HgZnTe2 (R3m) was studied in DFT (PBEsol), where its volume per atom equals 31 Å^3/atom.

Au2Pb (C2/m) ((110) biaxial strain, ε∥ = +2.4%) was studied in DFT (PBEsol), where its cell length a equals 9.808 Å, its unit-cell parameter b equals 5.759 Å and its c lattice constant equals 5.474 Å.

The Al_Si defect in NbSiC2 (P6_3mc) (1/8 substitution) was studied in DFT (PBEsol), where its density of states within about 0.4 eV of the Fermi energy equals 0.376 states/eV per atom.

Within r²SCAN+rVV10, TiSnSe4 (P2_1/m) is found to have a calculated minimum direct band gap of 0.461 eV.

GeSi2N4 (Pm) was studied in DFT (PBEsol), where its calculated band-gap energy equals 3.7 eV.

AlGa3O6 (R3) was studied in DFT (PBEsol), where its volume per atom equals 9 Å^3/atom.

The Si_Ga defect (site 2 of 2) in ScGaAlN3 (P3m1) (1/6 substitution) was studied in MACE-MPA-0+D3(BJ) (machine-learned potential), where its substitution energy equals -1.3 eV.

Within DFT-LDA, Ba4Hf2Zr2S11O (I4/mmm) (remark: doubtful: it includes the strain energy of another functional's geometry) is found to have an enthalpy of mixing ΔH_mix from the P4/mmm end members Ba2HfZrO6 and Ba2HfZrS6 of 14.85 meV/atom.

Within r2SCAN meta-GGA, the (100) surface of TaW (Cmmm) (9.6 Å film) is found to have a WF of 4.0 eV.

Substitutional vanadium on the Si site (next to 4 C) in silicon carbide (Amm2) (+3% biaxial strain in the (001) plane (indexed on the ordered cell), 1 in 16) was studied in DFT (PBEsol), where its cell length a equals 3.180 Å, its unit-cell parameter b equals 6.475 Å, its c lattice constant equals 8.804 Å, its ⟨dNN⟩ (dopant site, 4-fold coordination) equals 2.046 Å and its lattice volume change on a per-atom basis equals -0.009 %.

Within PET-MAD-S 1.6 (machine-learned potential), Cd6TeSSe4 (Cm) is found to have a B0 of 47 GPa.

RuPt(100) surface (Pmn2_1) (slab thickness = 8.2 Å) was studied in r2SCAN meta-GGA, where its mean NN distance equals 2.578 Å, its geometric slab thickness excluding atomic radii equals 6.757 Å and its minimum interatomic distance equals 2.451 Å.

The Lu_Y defect in La3Y (P6_3/mmc) (1/6 substitution) was studied in PW91 (remark: doubtful: it includes the strain energy of another functional's geometry), where its substitution energy equals 0.0 eV.

HfZr4TaNbN7 (Cm) was studied in TPSS (remark: doubtful: it includes the strain energy of another functional's geometry), where its enthalpy of mixing ΔH_mix from the C2/m end members HfZr4Nb2N7 and HfZr4Ta2N7 equals -1.252 meV/atom.

diamond cubic Si (Fd-3m) was studied in DFT (PBE), where its volume per atom equals 21 Å^3/atom. In the lab, Si (Fd-3m) shows a volume of 20.02 Å³/atom (298 K, diffraction).

Within DFT (PBEsol), the V_Li[0] defect in lithium metaborate (P2_1/c) (32 atoms/cell) is found to have a net spin magnetic moment per cell of 1 μ_B and a maximum local spin moment of 0.249 μ_B.

Within DFT-LDA, Mg2Zn2CdO5 (Cm) is found to have a conduction-band effective mass of 0.20 m_e.

Within r2SCAN meta-GGA, disodium tellurite(100) surface (Pma2) (slab thickness = 21.2 Å) (remark: doubtful) is found to have an electron affinity χ of 1.3 eV.

Within LAK, a sheet of alpha-SnSe (Pnma) (1 layer) is found to have an electron affinity χ of 3.0 eV. Experimentally, SnSe (orthorhombic (GeS-type, Pnma)) has an electron affinity of 4.03 eV ((100) face, photoemission plus optical absorption).

Within DFT (PBE), the Al_Sn defect (next to 6 As) in Sn4As3P (Pm-3m) (1/16 substitution) is found to have a cell length a of 5.727 Å, a ⟨dNN⟩ (dopant site, 6-fold coordination) of 2.724 Å and a lattice volume change on a per-atom basis of -1.552 %.

HZO (Pc) was studied in DFT (PBEsol), where its cell length a equals 5.044 Å, its unit-cell parameter b equals 5.022 Å, its c lattice constant equals 5.228 Å, its theoretical density equals 8.368 g/cc, its mean NN distance equals 2.056 Å and its ∠(a, c) of the conventional cell equals 90.15 °.

The O_N defect (site 2 of 2) in β-tin(IV) nitride (1/16 substitution) was studied in DFT (PBE), where its cell length a equals 9.016 Å, its c lattice constant equals 3.490 Å, its ⟨dNN⟩ (dopant site, 3-fold coordination) equals 2.158 Å and its lattice volume change on a per-atom basis equals -0.087 %.

Ta6CN2 (P312) was studied in DFT-LDA, where its calculated band-gap energy equals 0.0 eV.

Within DFT (PBEsol), In2AlP2Sb(100) surface (Imm2) (slab thickness = 10.5 Å) is found to have an E_vac − E_VBM of 4.9 eV.